First-principles data

crystal; space group; system; experiment; functional; volume [Å³ per atom]
In4Ga2Sb3As3; P-4m2; m/n superlattice, m = 1, n = 1; -; LDA; 28.3
Si (silicon); -; -; volume = 20.02 Å³/atom (diffraction); r2SCAN; 20.1
NbWSe2S2; P-6m2; m/n superlattice, m = 2, n = 2; -; GFN1-xTB (tight binding); 17.3
Ta2Nb2AsP3; Cm; 1 + 1 superlattice; -; MACE-MPA-0 (machine-learned potential); 16.0
Nb4AlGaC2; P-6m2; 3 + 3 superlattice; -; PBE; 14.6
CdZnSe2; P-4m2; -; -; PBE; 26.5
CoCuAs2P2; P-1; m/n superlattice, m = 2, n = 2; -; LDA; 15.2
L12 Ni3Ge; -; -; -; CHGNet 0.3.0 (machine-learned potential); 11.4
Ga4PAsBiSb; Cm; m/n superlattice, m = 2, n = 2; -; r2SCAN; 25.8
PtAu; P4/mmm; m/n superlattice, m = 1, n = 1; -; WC; 16.3
ordered Al2Sb0.5As0.5Bi; P-4m2; m/n superlattice, m = 1, n = 1; -; PBEsol; 28.8
VCr; Pm-3m; m/n superlattice, m = 1, n = 1; -; PBEsol; 11.9
Mo2W2SeTe7; Pm; 2 + 2 superlattice; -; rev-vdW-DF2; 24.8
HfSSe; P3m1; -; -; rev-vdW-DF2; 23.5
Hf2Zr2CN3; Cm; m/n superlattice, m = 4, n = 4; -; PET-OMAD-S (machine-learned potential); 11.8
HgZnSe2; R3m; -; -; PBE; 27.1
ZrCl4 (zirconium tetrachloride); P2/c; -; volume = 27.82 Å³/atom (diffraction); LDA; 24.8
Ni2GeSi; Pmn21; -; -; PBE; 13.0
Al2AsP; P4/mmm; 1 + 1 superlattice; -; GFN1-xTB (tight binding); 16.7
ordered CsSnI0.5Br2Cl0.5; P4/mmm; m/n superlattice, m = 1, n = 1; -; PET-OMat-S (machine-learned potential); 41.7
TaTiB4; P6/mmm; m/n superlattice, m = 1, n = 1; -; PBEsol; 8.7
Hf2CoP; P21/m; -; -; PBE; 16.2
IrPtNi2GeSi3; Pm; m/n superlattice, m = 1, n = 1; -; PBEsol; 13.5
Ir (iridium); -; -; volume = 14.15 Å³/atom (diffraction); revPBE; 14.6